Formula  Symmetry  System  Theory  Remark  Result  measured
ordered Ge2.5Si0.5N4  R-3m  -3.6% uniaxial strain along [1-100], other dimensions held  rSCAN  doubtful  harmonic mean of the directional hole effective masses 0.984 mₑ  -
CaCdS2O8  Amm2  -1.2% uniaxial strain along [100]  SevenNet-0 (machine-learned potential)  -  strain energy per atom 0.718 meV/atom; uniaxial normal stress (compression negative) -1.501 GPa  -
CaMgW2O8  I-4  -  PBEsol  -  V/N 11.8 A^3/atom  -
CsLiSnN2  P-4m2  +1% biaxial strain in the (001) plane, other dimensions held  PBE0@PBE  -  calculated smallest direct gap 2.392 eV  -
Sr2RuNbO6  I4/m  +1.5% biaxial strain in the (001) plane  HSE06  -  magnetization M 0.10 μB per atom  -
Ta2AlGe  Immm  -  LAK  -  DOS within ~0.2 eV of EF 0.389 states/eV per atom; average Fermi velocity 6.267 10⁵ m/s  -
Ba2AlTaO6  P4/mmm  -  r2SCAN  doubtful  me* 0.45 mₑ  -
NbReS2Se2  P-6m2  +2% uniaxial strain along [1-100]  r²SCAN+D3(BJ)  -  average lateral strain -0.549 %  -
AgTe  Pnma  -  PET-OMAD-S+D3(BJ) (machine-learned potential)  doubtful: it relaxed to a cell whose proportions differ from the given one's by over 8%  V/N 23.0 A^3/atom  volume 25.74 Å³/atom (diffraction)
Au4O3S3  C2  +1% biaxial strain in the (001) plane  LDA  -  cell length a 10.94 Å; unit cell dimension b 4.541 Å; unit cell dimension c 8.410 Å; ρ 9.423 g/cm^3; average nearest-neighbor distance ⟨dNN⟩ 2.106 Å; shortest Au–neighbor distance in the first coordination shell 2.004 Å  -
NbMoPt6  P-6m2  -  PBEsol  -  DOS within ~0.2 eV of EF 0.593 states/eV per atom  -
PtPdSe2S2  -  freestanding sheet, +1.5% uniaxial strain along a shortest lattice vector, other dimensions held  PBE  -  average nearest-neighbor distance ⟨dNN⟩ 2.307 Å; vertical height h between the lowest and highest atoms 1.358 Å; shortest Pt–neighbor distance in the first coordination shell 2.322 Å; maximum first-shell Pt–neighbour separation r_max 2.462 Å  -
InBi  P4/nmm  +1.5% biaxial strain in the (001) plane  PET-OMAD-S (machine-learned potential)  -  strain energy per atom 2.207 meV/atom; average in-plane stress (tensile positive) 0.833 GPa  -
SnHf3O8  C2/m  on the lattice of SnGe3O8  PBE  doubtful: the cells may differ in a second way, such as a distortion that only some of them made, so their differences needn't come from the stated change  harmonic mean of the directional hole effective masses 1.605 mₑ  -
Sc2YN3  I4/mmm  -  PBEsol  -  bulk modulus B0 191 GPa  -
Mo3Se5S  -  sheet, +0.75% biaxial strain in its plane  HSE06  doubtful  EA 4.09 eV  -
B2 SiRu  -  -  PBE  -  longitudinal wave velocity of the polycrystalline aggregate 6.897 km/s; S-wave velocity of the polycrystalline material 3.579 km/s; Debye temperature ΘD from the average sound velocity 511.6 K  -
WMo3S2Se6  P3m1  -  GFN1-xTB (tight binding)  doubtful: it relaxed to a cell whose proportions differ from the given one's by over 8%  calculated band gap 0.48 eV  -
Fe2O3  R-3c  -0.8% biaxial strain in the (0001) plane  PET-OMat-S (machine-learned potential)  -  V/N 10.5 A^3/atom  unstrained Fe2O3 (R-3c): volume 10.06 Å³/atom (diffraction)
marcasite FeTe2  -  -  PET-MAD-S 1.6 (machine-learned potential)  -  V/N 21.2 A^3/atom  volume 21.44 Å³/atom (diffraction)
SbNi2GaO6  R3  -  r2SCAN  -  largest local spin magnetic moment μ_spin 1.650 Bohr magnetons  -
GaTe  -  sheet, -1.2% biaxial strain in its plane  PBEsol  -  min. optical phonon freq. at Γ (imag. as negative) 45.01 cm-1  -
Nb2TiPdSi4  Pm  -  PBEsol  -  cell length a 5.165 Å; unit cell dimension b 3.606 Å; unit cell dimension c 6.452 Å; ρ 6.329 g/cm^3; average nearest-neighbor distance ⟨dNN⟩ 2.525 Å; ∠(a, c) of the conventional cell 98.93 degrees  -
ordered Sc0.5Al0.5N  P3m1  at 5 GPa  TASK  -  calculated band gap 4.32 eV  -